First-principles data

Compound  Symmetry  Method  Result  observed
thulium iridium boride TmIr3B2  P6/mmm, hexagonal  r²SCAN  E_f -0.77 eV per atom  -
cesium strontium chloride CsSrCl3  Cmcm, orthorhombic  PBE  net magnetic moment μ 0.00 μB/atom  -
FFeO  P21/c, monoclinic  r2SCAN+U  density ρ 4.51 g cm⁻³; energy relative to competing phases 10 meV/atom  FFeO (rutile, P42/mnm): density 4.55 g/cm³ (single crystal, X-ray density, X-ray cell)
CsMgSe2TeY  Cmcm, orthorhombic  HSE06  calculated smallest direct band-gap energy E_g,dir 3.07 eV  -
N16Se3Si8W4  P-1, triclinic  r2SCAN+rVV10  E_f -1.04 eV per atom  -
copper iron chloride CuFeCl4  P-42c, tetragonal  PBE  average volume per atom 27.2 Å³/atom  -
cesium oxide Cs2O  Pbcn, orthorhombic  HSE06  calculated smallest direct band-gap energy E_g,dir 2.68 eV  Cs2O (R-3m): smallest direct gap 2.2 eV (powder, 4.2 K, optical absorption)
MoBe3  R-3m  r²SCAN  G 164 GPa; Young's modulus 379 GPa  -